Computed values

formula	symmetry	case	method	remark	result	measured
Mg3O2Te	P-3m1	-	GGA-PBE	doubtful: differences from other cells or methods may come from unequal k-meshes, smearings or other settings	elastic constant C44 40.63 GPa; Poisson's ratio (Hill average) 0.342; longitudinal speed of sound in a polycrystal 5.322 km/s; transverse speed of sound in a polycrystal 2.606 km/s; elastic Debye temperature 355.6 K	-
InAl2As3	P3m1	cell parameters taken from InAl2Sb3	GGA-PBEsol	-	elastic constant C44 24.13 GPa; Poisson's ratio (Hill average) 0.020; longitudinal speed of sound in a polycrystal 3.843 km/s; transverse speed of sound in a polycrystal 2.690 km/s; elastic Debye temperature 276.8 K	-
Ga3Al	P4/mmm	-	PET-OMAD-S (machine-learned potential)	-	volume 17.2 Å³/atom	-
SnSiC2	P-4m2	on the lattice of GeSiC2	GGA-PBE	without LO-TO splitting	highest zone-center phonon frequency 840 cm-1	-
PdCoNi6	P4/mmm	-	GGA-PBEsol	-	volume 11.0 Å³/atom	-
LuTi2S4I	P4/mmm	-	LDA	-	density of states within about 0.2 eV of the Fermi level 0.481 states/eV per atom	-
W	-	-	GGA-PBEsol	-	elastic constant C44 151.0 GPa; Poisson's ratio (Hill average) 0.293; longitudinal speed of sound in a polycrystal 5.243 km/s; transverse speed of sound in a polycrystal 2.838 km/s; elastic Debye temperature 376.9 K	C44 151.4 GPa (bcc, single crystal, 298 K), Poisson's ratio 0.29 (soft), longitudinal speed of sound 5.41 km/s (bulk (plate) velocity, drawn), transverse speed of sound 2910 m/s, or 2.91 km/s, Debye temperature 315 K (average value)
wurtzite InP	-	-	SevenNet-0+D3(BJ) (machine-learned potential)	-	volume 25.4 Å³/atom	InP (F-43m): volume 25.03 Å³/atom (diffraction)
Nb2Ru3Co3	P-4m2	ε_[100] = -1%, uniaxial	GGA-PBEsol	-	density of states within about 0.2 eV of the Fermi level 1.091 states/eV per atom; energy relative to the unstrained cell 0.871 meV/atom; uniaxial stress, positive in tension -1.926 GPa	-
SnGeSeTe	-	sheet	PBE+D3(BJ)	doubtful	electron affinity 3.45 eV	-
sinoite (Si2N2O)	-	-3.6% (010) biaxial strain	GGA-PBE	-	volume 11.6 Å³/atom	unstrained Si2N2O (Cmc21): volume 11.81 Å³/atom (diffraction)
Ti2O3	R-3m	at 3 GPa	PBE+U	-	volume 19.7 Å³/atom	Ti2O3 (R-3c) at ambient pressure: volume 10.44 Å³/atom (diffraction)
MoCoAl	P31m	-	LDA	-	density of states within about 0.2 eV of the Fermi level 0.858 states/eV per atom	-
TiMo2SnS8	C2/m	-	PET-OMat-S (machine-learned potential)	without LO-TO splitting	highest zone-center phonon frequency 359 cm-1	-
GeBi2S2Te2	I-4m2	under 6 GPa pressure	PET-MAD-S 1.6 (machine-learned potential)	-	volume 25.6 Å³/atom	-
Pb2SbVO6	P4/mmm	-	r²SCAN	-	density of states at the Fermi level 0.262 states/eV per atom; spin polarisation near the Fermi level 84.02 %; largest spin moment on one atom 1.356 μB	-
FePt4Co3	P-4m2	(001) in-plane biaxial strain of +1.5%, no out-of-plane cell relaxation	GGA-PBEsol	-	net magnetic moment 1.17 μB/atom	-
TiNi5	F-43m	cell parameters taken from ZrNi5	r²SCAN+rVV10	-	density of states within about 0.2 eV of the Fermi level 1.056 states/eV per atom	-
CaTiCd4Sb4	P2/m	ε_[010] = +2.4%, uniaxial	LDA	-	density of states within about 0.2 eV of the Fermi level 0.529 states/eV per atom; spin polarisation near the Fermi level 57.54 %; largest spin moment on one atom 0.993 μB	-
Pb2SrCl6	I4/mmm	cell parameters taken from Pb2CaCl6	r²SCAN	-	calculated smallest direct gap 3.598 eV	-
GaB3N3P	Pmm2	-	MACE-MPA-0+D3(BJ) (machine-learned potential)	-	volume 12.0 Å³/atom	-
ordered Si0.875Ge0.125	P-43m	-	HSEsol	-	calculated band gap 0.92 eV	-
ordered GaP0.875Sb0.125	Cm	ε_[010] = +1.5%, uniaxial	GGA-PBE	-	mean electron effective mass 0.15 m_e	-
Sr2NiCoO6	P4/mmm	-	GGA-PBEsol	-	calculated band gap 0.00 eV	-
Au2In	Amm2	-	PET-OMat-S (machine-learned potential)	without LO-TO splitting	highest zone-center phonon frequency 150 cm-1	-
Bi3SbTe6	R3m	+2% biaxial strain in the (0001) plane	MACE-MPA-0+D3(BJ) (machine-learned potential)	-	volume 33.8 Å³/atom	-
tsumoite (BiTe)	-	+1.6% (0001) biaxial strain	PBE+D3(BJ)	-	strain normal to the (0001) plane -1.791 %	-
NbV3O8	Cmmm	-	CHGNet 0.3.0 (machine-learned potential)	without LO-TO splitting	highest zone-center phonon frequency 721 cm-1	-
ordered MoS0.5Se1.5	-	sheet	rev-vdW-DF2	doubtful	electron affinity 3.82 eV	-
Ba2TiPbO6	P4/mmm	-	revPBE	-	volume 15.2 Å³/atom	-
TiTaNbN3	Imm2	+1.2% (010) biaxial strain	GGA-PBEsol	-	calculated band gap 0.00 eV	-
rock-salt MgSe	-	-	GGA-PBEsol	-	mean electronic relative permittivity 6.634	electronic permittivity 5.95 (rock-salt)